CoNiSi2P2 (space group R3m) / DFT (PBE) / density of states within about 0.2 eV of the Fermi level: 0.436 states/eV per atom
Sc2AsPO8 (space group I-4m2), (001) in-plane biaxial strain of +0.75% / DFT (r2SCAN) / mean electron effective mass: 0.89 electron masses
Sn2CGe (space group P3m1), uniaxial [0001] strain of -1% / DFT (PBEsol) / density of states within about 0.2 eV of the Fermi level: 0.216 states/eV per atom / mean Fermi velocity: 3.798 10⁵ m/s
Bi3SbSe3Te3 (space group Pm) / r²SCAN+rVV10 / lowest optical phonon at the zone centre (negative if imaginary): 35.01 cm⁻¹
wurtzite InN (space group P63mc) / DFT (PBE) / shear modulus (Hill average): 52.90 GPa / Young's modulus (Hill average): 138.5 GPa / elastic constant C11: 199.3 GPa / elastic constant C12: 92.86 GPa / elastic constant C13: 75.46 GPa / elastic constant C33: 205.4 GPa [experimental value: C12 = 104 GPa (wurtzite, 300 K); InN (P63mc): C11 = 225 GPa (film, grazing-incidence inelastic x-ray scattering), C13 = 108 GPa (film, grazing-incidence inelastic x-ray scattering), C33 = 265 GPa (film, grazing-incidence inelastic x-ray scattering)]
TaW2 (space group Fmmm) / CHGNet 0.3.0 (machine-learned potential) / shear modulus (Hill average): 44.26 GPa / Young's modulus (Hill average): 126.2 GPa / Poisson's ratio (Hill average): 0.425 / longitudinal speed of sound in a polycrystal: 4.337 km/s / transverse speed of sound in a polycrystal: 1.564 km/s / elastic Debye temperature: 206.6 K
AgAuSn (space group I4/mmm), uniaxial [110] strain of +3% / MACE-MPA-0 (machine-learned potential) / volume: 21.4 Å³ per atom
3R-WS2 (space group R3m), at 1.5 gigapascals / PBE+D3(BJ) / lowest optical phonon at the zone centre (negative if imaginary): 299.9 cm⁻¹
ZnSiN2 (space group P-6m2) / PBE+D3(BJ) / volume: 11.5 Å³ per atom
Li2InSi (space group P6_3/mmc), at 2 gigapascals / DFT (PBEsol) / volume: 18.6 Å³ per atom
BiBr3, two-dimensional (2D) nanosheet / hybrid DFT (HSE06) / computed band gap: 3.78 eV
ScTaPd6 (space group P4/mmm) / CHGNet 0.3.0 (machine-learned potential) / volume: 15.9 Å³ per atom
TiMoTe4 (space group P-6m2) / rev-vdW-DF2 / volume: 26.1 Å³ per atom
ideal β-cristobalite GeO2, (110) in-plane biaxial strain of +1% / HSE06@PBE / computed smallest direct gap: 4.179 eV [experimental value: unstrained GeO2 (rutile, P42/mnm): band gap = 4.68 eV (10 K, optical absorption)]
Ru2CoPdSi8 (space group R3m) / DFT (PBEsol) / density of states within about 0.4 eV of the Fermi level: 0.365 states/eV per atom
Ti3Mo3Al2C4 (space group P-3m1) / SevenNet-l3i5 (machine-learned potential) / lowest optical phonon at the zone centre (negative if imaginary): 47.83 cm⁻¹
CuAu-ordered AgInSe2 (space group P-4m2) / SevenNet-l3i5 (machine-learned potential) / bulk modulus: 44 GPa [experimental value: AgInSe2 (chalcopyrite, I-42d): bulk modulus = 42 GPa]
Pt2Hg2O7 (space group Fd-3m) / MACE-MPA-0 (machine-learned potential) / formation energy: -0.56 eV per atom
ordered Sn0.25Ge0.75 (space group P3m1), under +4.5% shear between [1-100] and [11-20] / PET-MAD-S 1.6 (machine-learned potential) / energy relative to the unstrained cell: 4.754 meV/atom / shear stress: 1.361 GPa
anti-Ruddlesden-Popper Ca4Sb2O (space group I4/mmm), +0.8% biaxial strain in the (001) plane / DFT (PBEsol) (remark: doubtful) / static dielectric constant: 26.1
Fe2CoNi (space group P4/mmm), -2.25% biaxial strain in the (001) plane / PET-OMat-S (machine-learned potential) / volume: 11.3 Å³ per atom
PbZnI4 (space group P3m1), (0001) in-plane biaxial strain of -1.2% / PBE+D3(BJ) / lattice constant a: 4.172 Å / lattice constant c: 14.11 Å / density: 6.093 g/cm³ / mean distance to the nearest neighbour: 3.038 Å / shortest distance from Pb to its first shell of neighbours: 3.193 Å / longest distance from Pb to its first shell of neighbours: 3.194 Å
RuBr3, sheet / PET-OMat-S (machine-learned potential) / lowest optical phonon at the zone centre (negative if imaginary): 68.04 cm⁻¹
4H-SiC (space group P6_3mc), (0001) in-plane biaxial strain of -2.4% / DFT (PBE) (remark: without LO-TO splitting) / highest zone-center phonon frequency: 920 cm⁻¹ [experimental value: unstrained SiC (3-layer polytype, F-43m): highest zone-centre phonon = 795 cm⁻¹ (Raman)]
Co3Pt2Cu3 (space group P-4m2), +2.25% uniaxial strain along [001] / TPSS / density of states within about 0.2 eV of the Fermi level: 0.976 states/eV per atom / spin polarisation near the Fermi level: -62.16 % / largest spin moment on one atom: 1.812 μB
YSc2InN4 (space group I4/mmm), uniaxial [100] strain of +1.5% / DFT (PBEsol) / lattice constant c: 9.174 Å / density: 5.806 g/cm³ / mean distance to the nearest neighbour: 2.292 Å / shortest distance from Sc to its first shell of neighbours: 2.292 Å / longest distance from Sc to its first shell of neighbours: 2.355 Å / mean transverse strain: -0.345 %
Cu2PbO2 (space group C2/c) / DFT (PBE) / mean electron effective mass: 0.43 electron masses
Cu2ZnSnSe4 (space group I-42m), (100) in-plane biaxial strain of +1.5% / DFT (PBE) / volume: 24.2 Å³ per atom [experimental value: unstrained Cu2ZnSnSe4 (I-42m): volume = 22.93 Å³/atom (diffraction)]
Mg2SnGeN4 (space group Pc), uniaxial [001] strain of +1% / DFT (PBEsol) / longest distance from Mg to its first shell of neighbours: 2.126 Å / mean transverse strain: -0.280 %
corundum-type Ti2O3 (space group R-3c), +3% biaxial strain in the (0001) plane, other dimensions held / PET-OMat-S (machine-learned potential) / energy relative to the unstrained cell: 24.16 meV/atom / mean in-plane stress, positive in tension: 11.46 GPa
Ti2ZrNbGe2Si6 (space group C222), (010) in-plane biaxial strain of -0.8% / PET-OMat-S (machine-learned potential) / energy relative to the unstrained cell: 1.684 meV/atom / mean in-plane stress, positive in tension: -2.244 GPa
LaYSc2O6 (space group P-3m1) / DFT-LDA / formation energy: -3.84 eV per atom